Simulation summary

Formula & Symmetry & Case & Method & Mean atomic volume [A^3/atom] & measured \\
\hline
HfFe4As2 & P42/mnm & - & DFT (PBE) & 13.5 & - \\
Cu2InAlO4 & P-6m2, no. 187 & +2% [0001] uniaxial strain & PET-OMat-S (machine-learned potential) & 12.2 & - \\
WReTe4 & P-6m2, no. 187 & - & rev-vdW-DF2 & 25.7 & - \\
LiH & P63/mmc, no. 194 & - & PET-OMAD-S (machine-learned potential) & 9.0 & LiH (Fm-3m): volume = 8.16 Å³/atom (diffraction) \\